DFT results

| crystal | space group | functional | elastic Debye temperature [K] | lab value |
|---|---|---|---|---|
| AuRhHf<sub>2</sub> | No. 123 | DFT-PBEsol | 178.1 | - |
| YK<sub>2</sub>SbTe<sub>4</sub> | No. 10 | DFT-PBEsol | 192.3 | - |
| Ta<sub>3</sub>HfCN<sub>3</sub> | No. 38 | DFT-PBEsol | 508.6 | - |
| CrLi<sub>2</sub>OCl<sub>5</sub> | No. 8 | DFT-PBEsol | 206.2 | - |
| InLuS<sub>2</sub> | No. 160 | DFT-PBEsol | 235.8 | - |
| AlAgSiSe<sub>4</sub> | No. 82 | DFT-PBEsol | 240.5 | - |
| InAl2PAs2 | P3m1 | DFT-PBEsol | 341.3 | - |
| TiPtAl2 | P4/mmm | DFT-PBEsol | 412.0 | - |
| Al<sub>4</sub>InPAs<sub>4</sub> | No. 8 | PET-OMAD-S (machine-learned potential) | 342.9 | - |
| HgLi<sub>4</sub>N<sub>2</sub> | No. 166 | DFT-PBEsol | 426.2 | - |
| CoScC<sub>2</sub> | No. 38 | DFT-HSE06 | 672.4 | - |
| HgCd<sub>3</sub>Zn<sub>2</sub>O<sub>6</sub> | No. 1 | DFT-r2SCAN | 225.8 | - |
| AlGa<sub>2</sub>InAs<sub>4</sub> | No. 82 | DFT-r2SCAN | 329.7 | - |
| W<sub>2</sub>NbHfC<sub>4</sub> | No. 25 | DFT-PBEsol | 583.8 | - |
| Os<sub>2</sub>O<sub>5</sub> | No. 12 | DFT-r2SCAN | 364.2 | - |
| Zn<sub>2</sub>Rb<sub>2</sub>PAs | No. 187 | DFT-PBEsol | 270.3 | - |
| InScN<sub>2</sub> | No. 166 | DFT (LDA) | 637.0 | - |
| Nb<sub>2</sub>Ta<sub>2</sub>Ti | No. 12 | DFT-PBEsol | 263.2 | - |
| Mg<sub>4</sub>Cd<sub>3</sub>S<sub>6</sub>Se | No. 160 | DFT-PBEsol | 258.6 | - |
| Pb<sub>4</sub>ZrHf<sub>3</sub>Y<sub>4</sub> | No. 12 | DFT-PBEsol | 211.1 | - |
| GaIn<sub>2</sub>Al<sub>2</sub>N<sub>5</sub> | No. 166 | DFT-PBEsol | 667.2 | - |
| NaK<sub>2</sub>I<sub>3</sub> | No. 71 | DFT-PBEsol | 138.4 | - |
| WIrO<sub>4</sub> | No. 109 | MACE-MPA-0 (machine-learned potential) | 393.2 | - |
| D019 titanium trialuminide | - | PET-OMAD-S (machine-learned potential) | 560.7 | TiAl3 (I4/mmm): Debye temperature = 681 K (single crystal, 295 K, from elastic constants, ultrasonic velocities) |
| Ru<sub>2</sub>GeZn | No. 123 | DFT-HSE06 | 440.0 | - |
| RaAgSF | P4/nmm | HISS | 222.8 | - |
| RbCs<sub>3</sub>S<sub>2</sub> | No. 115 | optPBE-vdW | 122.1 | - |
| Sc3GeSe2 | Immm | DFT-HSE06 | 411.7 | - |
| GaSrP | No. 156 | BEEF-vdW | 279.5 | - |
| Ga<sub>2</sub>PtBa | No. 166 | DFT-PBEsol | 215.4 | - |
| TiHf3B4 | Pmm2 | DFT-PBEsol | 558.8 | - |
| Cu<sub>4</sub>PbBaO<sub>6</sub> | No. 12 | DFT-HSE06 | 344.4 | - |